Simulation summary

When Fe2O3 (α (hematite), R-3c) at ambient pressure is measured, the saturation moment per atom is 0.002 μB (in a saturating field, along perpendicular to [111], weak ferromagnetic moment of canted antiferromagnet). WC gives alpha-Fe₂O₃ (R3̄c) (at 10 GPa) (remark: doubtful: the result may owe much to the strain of another method's geometry) a magnetic moment per atom of 0.40 Bohr magnetons per atom.
PBEsol predicts that tetragonal FeIr₄AgGa₂ (P4/mmm) has a magnetic moment per atom of 0.51 Bohr magnetons per atom.
r2SCAN predicts that rhombohedral Co₅Pt₂Ni (R3m) has a magnetic moment per atom of 1.33 Bohr magnetons per atom.
HSE06 gives rhombohedral Fe₃Pd₄ (R3) a magnetic moment per atom of 1.58 Bohr magnetons per atom.
PBEsol+SOC predicts that tetragonal ZrTaCoSi₂ (I4̄m2) has a magnetic moment per atom of 0.31 Bohr magnetons per atom.
WC gives tetragonal RbBiV₂O₆ (I4̄2m) a magnetic moment per atom of 0.07 Bohr magnetons per atom.
LDA gives tetragonal WMnAs (P4/nmm) (remark: not the ground state) a magnetic moment per atom of 0.82 Bohr magnetons per atom.
r2SCAN gives tetragonal Sc₅MnPd₄ (P4/mmm) (collinear AFM, moments changing sign from one (001) plane to the next) a magnetic moment per atom of 0.00 Bohr magnetons per atom.
r2SCAN-L predicts that rhombohedral Y₂CoCrO₆ (R3̄) has a magnetic moment per atom of 0.30 Bohr magnetons per atom.
PBEsol+SOC predicts that tetragonal NpCuPO (P4/nmm) (+1.6% [001] uniaxial strain) has a magnetic moment per atom of 0.67 Bohr magnetons per atom.
LAK predicts that hexagonal AuCuFe₂O₄ (P6̄m2) (biaxial ε∥ = +1.2%, (0001) plane) has a magnetic moment per atom of 1.25 Bohr magnetons per atom.
r2SCAN predicts that Mn4FeRu3Ni4Ga4 (P-43m) (+1.5% uniaxial strain along [111]) (remark: doubtful) has a magnetic moment per atom of 1.03 Bohr magnetons per atom.
Experimentally, unstrained TiCo2Al (L2_1, Fm-3m) has a saturation moment per atom of 0.175 μB. r2SCAN predicts that L21 TiCo₂Al (under uniaxial strain of +3% in the [001] direction, other dimensions fixed) has a magnetic moment per atom of 0.25 Bohr magnetons per atom.
PBEsol predicts that rock-salt ErP (biaxial ε∥ = +1.2%, (110) plane) (remark: not the ground state) has a magnetic moment per atom of 1.39 Bohr magnetons per atom.
OFR2 gives rhombohedral OsCl₂F₆ (R3̄) a magnetic moment per atom of 0.22 Bohr magnetons per atom.
HSE12s predicts that H4MnO2F2 (C2/m) (on the lattice of H4CuO2F2) has a magnetic moment per atom of 0.56 Bohr magnetons per atom.
OFR2 predicts that tetragonal TaMnIr₂ (P4/mmm) (up-up-down spin configuration) has a magnetic moment per atom of 0.16 Bohr magnetons per atom.
PBEsol predicts that tetragonal CdMnOS (P4/nmm) (lattice fixed to that of CdCoOS) has a magnetic moment per atom of 0.99 Bohr magnetons per atom.
HSE06 predicts that tetragonal HfZrCoSi₂ (I4̄m2) has a magnetic moment per atom of 0.34 Bohr magnetons per atom.
Experimentally, Mn2CoIn (F-43m) has a saturation moment per atom of 0.475 μB (polycrystal, 5 K, SQUID). rSCAN gives cubic Mn₂CoIn (F4̄3m) (remark: doubtful) a magnetic moment per atom of 0.47 Bohr magnetons per atom.
LDA predicts that tetragonal LuRh₂Ni (P4/mmm) (lattice fixed to that of LuPt₂Ni) has a magnetic moment per atom of 0.00 Bohr magnetons per atom.
When Mn3Ge (D0_22, I4/mmm) is measured, the saturation moment per atom is 0.23 μB (298 K, composition Mn3.4Ge). r2SCAN predicts that hexagonal Mn₃Ge (P6₃/mmc) has a magnetic moment per atom of 1.38 Bohr magnetons per atom.
HSE06 predicts that tetragonal Fe₆In₂N (P4/mmm) (remark: doubtful: the cells may be in different spin or electronic states, so their differences needn't come from the stated change) has a magnetic moment per atom of 1.75 Bohr magnetons per atom.
LDA gives trigonal MnTiSb₂ (P3̄m1) (120° spin spiral) a magnetic moment per atom of 0.00 Bohr magnetons per atom.